DFT results

HISS predicts that neptunium palladium silicide (NpPd2Si2) in I4/mmm has a theoretical band gap of 0.00 eV.

HSE06 predicts that HfAgZn2 intermetallic in Fm-3m has a density of states within about 0.2 eV of the Fermi level of 0.373 states/eV per atom and a mean Fermi velocity of 6.591 10⁵ m/s.

PBEsol+D3 gives Zn4BiSe2Cl in I4/mmm a density of states within about 0.2 eV of the Fermi level of 0.347 states/eV per atom.

r²SCAN+rVV10 gives vanadium sulfide (VS3) in P-1 a largest spin moment on one atom of 1.121 μB.

PBEsol predicts that CsCl-type RuGa (-0.75% equibiaxial strain in (001)) has a density of states within about 0.2 eV of the Fermi level of 0.862 states/eV per atom, a mean Fermi velocity of 4.963 10⁵ m/s, an energy relative to the unstrained cell of 1.649 meV/atom and a mean in-plane stress, positive in tension of -2.432 GPa.

PBEsol predicts that Y3Sc2InN6 in Pmm2 has a volume of 13.0 Å³ per atom.

r²SCAN gives Sc4PtPd2Zn in R-3m a lattice constant a of 4.662 Å, a lattice constant c of 22.92 Å, a density of 7.542 g/cm³ and a mean distance to the nearest neighbour of 2.827 Å.

PET-OMat-S (machine-learned potential) gives chromium cobalt palladium nitride (CrCo2PdN) in P4/mmm an energy of formation of -0.11 eV per atom.

r²SCAN predicts that TaIr3Mg2 intermetallic in P4/mmm (under 5 GPa) has a density of states within about 0.2 eV of the Fermi level of 0.325 states/eV per atom, an elastic constant C11 of 218.8 GPa, an elastic constant C12 of 235.0 GPa, an elastic constant C13 of 143.8 GPa, an elastic constant C33 of 319.3 GPa and an elastic constant C44 of 105.1 GPa.

r²SCAN gives TiZn2Al5 in C2/m (+1% biaxial strain in the (010) plane) a volume of 16.1 Å³ per atom.

rVV10 predicts that C23H11F5O2S2 in P-1 has a lattice constant a of 8.144 Å, a lattice constant b of 9.820 Å, a lattice constant c of 12.36 Å, a density of 1.759 g/cm³, a mean distance to the nearest neighbour of 1.263 Å and a shortest distance from C to its first shell of neighbours of 1.083 Å. Experiment gives it a = 8.326, b = 9.951, c = 12.787 Å (293 K, X-ray diffraction, on the paper's own axes).

r²SCAN predicts that Hf3Pt2PdAl3 intermetallic in P-62m has a volume of 17.4 Å³ per atom.

rev-vdW-DF2 predicts that WMo2Se2Te4 in P3m1 has an energy of formation of -0.32 eV per atom.

PBEsol predicts that TaRu2Co intermetallic in Pmm2 has an energy of formation of -0.20 eV per atom.

r²SCAN+rVV10 predicts that zirconium rhenium aluminum silicide (Zr3ReAl3Si2) in P-62m has a density of states within about 0.2 eV of the Fermi level of 0.506 states/eV per atom.

HSE06 predicts that YTiZrIr2 intermetallic in I-4m2 has a theoretical band gap of 0.00 eV.

PBEsol gives Li2CdTe2 in P21/m a volume of 26.0 Å³ per atom.

PET-MAD-S 1.6+D3(BJ) (machine-learned potential) gives B-type yttrium oxide (+4.5% equibiaxial strain in (010)) an energy relative to the unstrained cell of 42.87 meV/atom and a mean in-plane stress, positive in tension of 11.06 GPa.

PET-OMat-S (machine-learned potential) predicts that Li2CdSTe in P3m1 (+3% biaxial strain in the (0001) plane) has a volume of 23.6 Å³ per atom.

LDA predicts that 2H-SiC in P63mc has an elastic constant C33 of 577.3 GPa, an elastic constant C44 of 161.2 GPa, a Poisson's ratio (Hill average) of 0.165, a Vickers hardness (empirical estimate) of 29.95 GPa, a longitudinal speed of sound in a polycrystal of 12.23 km/s and a transverse speed of sound in a polycrystal of 7.751 km/s. Experiment gives SiC (phase not stated) a Poisson's ratio of 0.19 (bulk value), a Knoop hardness of 2600 kgf/mm², or 25.5 GPa (298 K), a longitudinal speed of sound of 11400 m/s and a transverse speed of sound of 7.5 km/s (ceramic, 298 K, hot-pressed).

PBEsol gives tantalum molybdenum carbide (Ta2Mo4C3) in C2/m (-1.6% equibiaxial strain in (001)) a theoretical band gap of 0.00 eV.

r²SCAN predicts that Cr3Sn intermetallic in Pm-3n has a density of 8.479 g/cm³, a mean distance to the nearest neighbour of 2.448 Å, a lattice constant a of 4.756 Å and a mean distance from the Cr site to its 14 nearest neighbours of 2.764 Å.

HSE06 predicts that NaCrTe2 in R-3m (on the lattice of AgCrTe2) has a theoretical band gap of 0.52 eV.

PET-OMat-S (machine-learned potential) gives cesium lutetium bismuth sulfide (Cs2Lu2Bi2S) in I4/mmm (uniaxial strain ∥ [100]: +2.4%) a volume of 39.2 Å³ per atom.